[PBEsol] LuYMg8Rb2Sb8 (space group No. 12), biaxially strained by -1% in the (001) plane: lattice parameter a = 15.07 Å, b = 9.223 Å, lattice parameter c = 11.04 Å, density = 4.654 g/cm³, ⟨d_NN⟩ = 2.897 Å, minimum first-shell distance around Mg = 2.780 Å
[PBE] Ag3Sb (space group No. 59): lattice parameter a = 4.900 Å, b = 6.033 Å, lattice parameter c = 5.387 Å, density = 9.288 g/cm³, ⟨d_NN⟩ = 2.981 Å, minimum first-shell distance around Sb = 3.017 Å; vs measured: a = 4.85, b = 5.99, c = 5.24 Å (diffraction, on the paper's own axes); Ag3Sb (orthorhombic): density = 9.8 g/cm³
[r2SCAN] SnGeSiS6 (space group No. 9), biaxially strained by -1% in the (001) plane: lattice parameter a = 12.76 Å, b = 12.77 Å, lattice parameter c = 5.939 Å, density = 3.129 g/cm³, ⟨d_NN⟩ = 2.194 Å, minimum first-shell distance around Sn = 2.398 Å
[PBE] KLuTi2O6 (space group Amm2): lattice parameter a = 7.719 Å, b = 5.519 Å, lattice parameter c = 5.708 Å, density = 5.542 g/cm³, ⟨d_NN⟩ = 1.994 Å
[r2SCAN] IrVSi2 (space group No. 26): lattice parameter a = 3.885 Å, b = 4.538 Å, lattice parameter c = 6.076 Å, density = 9.280 g/cm³, ⟨d_NN⟩ = 2.343 Å, minimum first-shell distance around Si = 2.341 Å
[PBEsol] Al3P2As (space group No. 156), biaxially strained by -2.4% in the (0001) plane: lattice parameter a = 3.823 Å, lattice parameter c = 9.728 Å, density = 2.937 g/cm³, ⟨d_NN⟩ = 2.361 Å, minimum first-shell distance around As = 2.394 Å, maximum first-shell As–neighbour separation r_max = 2.447 Å
[rev-vdW-DF2] Ge2Ga2Te5 (space group No. 164), biaxially strained by -0.8% in the (0001) plane: lattice parameter a = 4.098 Å, lattice parameter c = 16.66 Å, density = 6.326 g/cm³, ⟨d_NN⟩ = 2.834 Å, minimum first-shell distance around Ge = 2.896 Å, maximum first-shell Ge–neighbour separation r_max = 2.969 Å
[PBE] ordered Sn0.1Ge0.1Si0.8 (space group No. 160), biaxially strained by +1.5% in the (0001) plane: lattice parameter a = 4.024 Å, lattice parameter c = 48.41 Å, density = 3.054 g/cm³, ⟨d_NN⟩ = 2.401 Å, minimum first-shell distance around Sn = 2.532 Å, maximum first-shell Sn–neighbour separation r_max = 2.620 Å
[rev-vdW-DF2] Ge4SSeTe2 (space group No. 6): lattice parameter a = 4.538 Å, b = 3.994 Å, lattice parameter c = 11.11 Å, density = 5.414 g/cm³, ⟨d_NN⟩ = 2.631 Å, conventional-cell β = 90.52 deg
[rev-vdW-DF2] AlB5N4P2 (space group No. 8), at 4 GPa: lattice parameter a = 14.49 Å, b = 2.794 Å, lattice parameter c = 8.612 Å, density = 2.465 g/cm³, ⟨d_NN⟩ = 1.567 Å, minimum first-shell distance around P = 1.763 Å
[PBE] Bi3Sn2In3Au7 (space group No. 156), biaxially strained by -1% in the (0001) plane: lattice parameter a = 4.575 Å, lattice parameter c = 20.90 Å, density = 11.35 g/cm³, ⟨d_NN⟩ = 2.889 Å, minimum first-shell distance around Au = 2.780 Å, maximum first-shell Au–neighbour separation r_max = 3.418 Å
[PBE] ordered Sn0.2Si0.8C (space group No. 160), [0001] axis strained uniaxially by -0.8%: lattice parameter a = 3.195 Å, lattice parameter c = 39.12 Å, density = 4.192 g/cm³, ⟨d_NN⟩ = 1.903 Å, minimum first-shell distance around Si = 1.849 Å, maximum first-shell Si–neighbour separation r_max = 1.943 Å
[PBEsol] Sn2PbO3 (space group No. 11): lattice parameter a = 6.216 Å, b = 3.907 Å, lattice parameter c = 9.038 Å, density = 7.492 g/cm³, ⟨d_NN⟩ = 2.199 Å, conventional-cell β = 95.78 deg
[PBE+D3(BJ)] Bi3SbTe6 (space group No. 6), biaxially strained by +3% in the (001) plane: lattice parameter a = 7.778 Å, b = 4.486 Å, lattice parameter c = 10.08 Å, density = 7.397 g/cm³, ⟨d_NN⟩ = 3.092 Å, minimum first-shell distance around Sb = 3.001 Å
[PBEsol] NiCrSe2 (space group No. 164), [1-100] axis strained uniaxially by +0.8%: lattice parameter a = 3.613 Å, lattice parameter c = 5.530 Å, density = 7.170 g/cm³, ⟨d_NN⟩ = 2.485 Å, minimum first-shell distance around Se = 2.474 Å, maximum first-shell Se–neighbour separation r_max = 2.521 Å
[PBE] monoclinic ZrLi2O3, biaxially strained by +1.5% in the (001) plane: lattice parameter a = 5.528 Å, b = 9.213 Å, lattice parameter c = 5.451 Å, density = 3.994 g/cm³, ⟨d_NN⟩ = 2.088 Å, minimum first-shell distance around Li = 2.059 Å; vs measured: ZrLi2O3 (C2/c): a = 5.427, b = 9.031, c = 5.423 Å (powder X-ray diffraction, on the paper's own axes); unstrained ZrLi2O3 (C2/c): density = 4.15 g/cm³
[PBEsol] NiCo3Si8 (space group No. 12), biaxially strained by -1% in the (001) plane: lattice parameter a = 12.37 Å, b = 3.725 Å, lattice parameter c = 6.572 Å, density = 5.116 g/cm³, ⟨d_NN⟩ = 2.286 Å, minimum first-shell distance around Ni = 2.315 Å
[PBEsol] PbBr2 (space group No. 136), biaxially strained by +1% in the (001) plane: lattice parameter a = 7.120 Å, lattice parameter c = 4.458 Å, density = 5.393 g/cm³, ⟨d_NN⟩ = 3.008 Å, minimum first-shell distance around Br = 3.008 Å, maximum first-shell Br–neighbour separation r_max = 3.015 Å; vs measured: unstrained PbBr2 (orthorhombic, Pnma): density = 6.69 g/cm³ (298 K)
[PBEsol] In2Cu2AuNi (space group No. 156): lattice parameter a = 4.390 Å, lattice parameter c = 5.422 Å, density = 11.24 g/cm³, ⟨d_NN⟩ = 2.621 Å
[PBE+D3(BJ)] ordered MoS1.5Se0.5 (space group No. 160): lattice parameter a = 3.183 Å, lattice parameter c = 36.38 Å, density = 5.726 g/cm³, ⟨d_NN⟩ = 2.421 Å, minimum first-shell distance around S = 2.396 Å, maximum first-shell S–neighbour separation r_max = 2.407 Å
[rev-vdW-DF2] Pb3Si3C4Ge2 (space group No. 156), [1-100] axis strained uniaxially by -2%: lattice parameter a = 3.366 Å, lattice parameter c = 21.23 Å, density = 7.074 g/cm³, ⟨d_NN⟩ = 2.146 Å, minimum first-shell distance around Si = 1.875 Å, maximum first-shell Si–neighbour separation r_max = 2.456 Å
[PBEsol] Ba2Fe4P3Br3 (space group Amm2), +3% uniaxial strain along [100]: lattice parameter a = 5.330 Å, b = 7.634 Å, lattice parameter c = 13.11 Å, density = 5.171 g/cm³, ⟨d_NN⟩ = 2.472 Å, minimum first-shell distance around P = 2.232 Å
[PBE] MoW5 (space group No. 65), [100] axis strained uniaxially by -2%: lattice parameter a = 3.116 Å, b = 4.536 Å, lattice parameter c = 13.54 Å, density = 17.62 g/cm³, ⟨d_NN⟩ = 2.740 Å, minimum first-shell distance around Mo = 2.734 Å
[PBE] SnGe5N8 (space group R-3m): lattice parameter a = 5.967 Å, lattice parameter c = 14.76 Å, density = 6.502 g/cm³, ⟨d_NN⟩ = 1.966 Å
[PBE] In2AsSb (space group P-4m2), at 4.5 GPa: lattice parameter a = 4.407 Å, lattice parameter c = 6.228 Å, density = 5.852 g/cm³, ⟨d_NN⟩ = 2.669 Å, minimum first-shell distance around As = 2.638 Å, maximum first-shell As–neighbour separation r_max = 2.638 Å
[PBE] Fe2Co3Ni3 (space group Pmmm), +2.4% uniaxial strain along [100]: lattice parameter a = 3.612 Å, b = 3.545 Å, lattice parameter c = 6.954 Å, density = 8.664 g/cm³, ⟨d_NN⟩ = 2.478 Å, minimum first-shell distance around Fe = 2.475 Å
[PBE+U] Gd3Cu6Ga2 (space group Im-3m): lattice parameter a = 9.218 Å
[r2SCAN] MoTi3N2 (space group No. 44): lattice parameter a = 4.167 Å, b = 4.178 Å, lattice parameter c = 8.596 Å, density = 5.938 g/cm³, ⟨d_NN⟩ = 2.026 Å, minimum first-shell distance around N = 1.982 Å
[r2SCAN] ordered GaP0.2As0.8 (space group No. 160): lattice parameter a = 3.976 Å, lattice parameter c = 48.69 Å, density = 5.075 g/cm³, ⟨d_NN⟩ = 2.423 Å, minimum first-shell distance around Ga = 2.364 Å, maximum first-shell Ga–neighbour separation r_max = 2.455 Å
[rev-vdW-DF2] PtBrCl (space group No. 9), biaxially strained by +1% in the (010) plane: lattice parameter a = 12.29 Å, b = 3.730 Å, lattice parameter c = 6.898 Å, density = 6.732 g/cm³, ⟨d_NN⟩ = 2.377 Å, minimum first-shell distance around Br = 2.439 Å
[PBE+U] Ga2EuGe4 (space group No. 63): lattice parameter a = 4.246 Å, b = 11.54 Å, lattice parameter c = 13.11 Å
[PBEsol] IrSrBaO4 (space group No. 107): lattice parameter a = 3.945 Å, lattice parameter c = 12.89 Å, density = 7.965 g/cm³, ⟨d_NN⟩ = 2.152 Å